Calculated properties

Q: What does PBE give for CsCdAuS2 (Cmme)?
A: The ΔH_f is -0.74 eV/atom.

Task: estimate the LDA result for bixbyite Lu2O3.
Answer: volume 13.3 Å^3/atom
Experiment gives it a volume of 14.04 Å³/atom (diffraction).

Q: What does BLYP give for rhombohedral B4C (R-3m)?
A: The modulus of elasticity in shear (isotropic) is 185 GPa, the polycrystalline Young's modulus E is 431 GPa, the ν (polycrystalline) is 0.166, the single-crystal elastic constant C11 is 490 GPa, the single-crystal elastic constant C12 is 90.1 GPa and the single-crystal elastic constant C13 is 63.4 GPa.
Experimentally, it has a shear modulus of 191 GPa (typical polycrystalline ceramic, density 2.52 g/cm3), a Young's modulus of 450 GPa and a Poisson's ratio of 0.207 (B4C type).

Task: estimate the LAK result for YAP (YAlO3).
Answer: lattice constant a 5.360 Å, lattice parameter b 7.420 Å and c lattice constant 5.211 Å
In experiments on YAlO3 (Pnma), a = 5.33, b = 7.37, c = 5.18 Å (on the paper's own axes).

Task: estimate the BLYP result for Cs2CdGe3S8 (P212121, #19) (remark: it relaxed far from the starting structure).
Answer: lattice constant a 7.751 Å, lattice parameter b 14.426 Å and c lattice constant 17.838 Å
Experiment gives it a = 7.419, b = 12.51, c = 17.084 Å (293 K, diffraction, on the paper's own axes).

Task: estimate the r2SCANh result for Ba3ZnSb2O9 (P63/mmc).
Answer: static k value 19.0
Measurements on it find a static permittivity of 13 (ceramic, at 7.7 GHz).

Q: What does PBE+D3 give for orthorhombic WTe2?
A: The lattice constant a is 3.484 Å, the lattice parameter b is 6.268 Å and the c lattice constant is 13.612 Å.
Experiment gives WTe2 (Pmn21) a = 3.496, b = 6.282, c = 14.073 Å (orthorhombic Td, earlier experimental lattice parameter, on the paper's own axes).

Task: estimate the revTPSS result for Rb2CuCl4 (Cmce).
Answer: modulus of elasticity in shear (isotropic) 7.91 GPa, polycrystalline Young's modulus E 20.0 GPa, ν (polycrystalline) 0.268, single-crystal elastic constant C11 32.6 GPa, single-crystal elastic constant C12 8.8 GPa and single-crystal elastic constant C13 8.8 GPa